{"compound": "TaMo2O6(110)", "space_group": "P4_2nm, no. 102", "method": "r2SCAN+U", "adsorption energy of CO on a metal or metalloid ion [eV]": -1.02}
{"compound": "LiPtBi(0001)", "space_group": "P6_3/mmc, no. 194", "system": "terminated at a different atomic plane", "method": "r2SCAN+rVV10", "surface energy [J/m²]": 0.66}
{"compound": "Nb4Si3P5", "space_group": "P-42m, no. 111", "method": "DFT-r2SCAN", "density [g/cm³]": 5.59, "energy above competing phases [meV/atom]": 53, "cohesive energy [eV/atom]": 5.43, "states at Fermi level [per eV per atom]": 0.21}
{"compound": "PbBi2O4", "space_group": "Cmcm, no. 63", "method": "optB86b-vdW", "calculated excess of a free layer's least direct gap over its band gap [eV]": 0.51, "depth of a free layer's highest filled level below the vacuum's [eV]": 3.99, "step in the vacuum level across a free layer [eV]": 0.00, "calculated excess of a free layer's band gap over the crystal's [eV]": 0.20, "net moment of a free layer [μB per nm²]": 0}
{"compound": "BiCdO2Cl", "space_group": "I4mm, no. 107", "method": "r2SCAN+rVV10", "volume [Å³ per atom]": 17.6, "experimental value": "BiCdO2Cl (P21/m): volume 18.65 Å³/atom (293 K, diffraction)"}
{"compound": "Nb2MoCN2", "space_group": "Amm2, no. 38", "method": "DFT-r2SCAN", "density [g/cm³]": 7.80, "energy above competing phases [meV/atom]": 103, "cohesive energy [eV/atom]": 6.79, "states at Fermi level [per eV per atom]": 0.19}
{"compound": "Ca3Pd12Ag", "space_group": "Pmmm, no. 47", "method": "DFT-r2SCAN", "volume [Å³ per atom]": 16.6}
{"compound": "Pt2In3", "space_group": "P-3m1, no. 164", "method": "DFT-r2SCAN", "energy of formation [eV per atom]": -0.57}
{"compound": "CsTa4Te8", "space_group": "P-6m2, no. 187", "method": "r2SCAN+rVV10", "volume [Å³ per atom]": 36.0}
{"compound": "GaAl2Sb3", "space_group": "Cc, no. 9", "method": "r2SCAN+rVV10", "calculated band gap [eV]": 1.25}
{"compound": "β-GaAlO3", "method": "DFT-HSE06", "volume [Å³ per atom]": 9.8}
{"compound": "PdPt17S36", "space_group": "P2/m, no. 10", "method": "r2SCAN+rVV10", "volume [Å³ per atom]": 18.6}
{"compound": "Na3SbO", "space_group": "Cmc2_1, no. 36", "system": "H interstitial", "method": "the study of a defect (r2SCAN+rVV10, against HSE06's band edges)", "defect's formation energy in mid-gap, under the growth that favours it [eV]": 1.29}
{"compound": "Gd8Si4O19", "space_group": "P1, no. 1", "method": "DFT-r2SCAN", "bulk modulus [GPa]": 122}
{"compound": "GaSiS", "space_group": "R-3m, no. 166", "method": "r2SCAN+rVV10", "bulk modulus [GPa]": 44}
{"compound": "Mn2CrSbO6", "space_group": "R32", "method": "r2SCAN+U", "bulk modulus [GPa]": 173}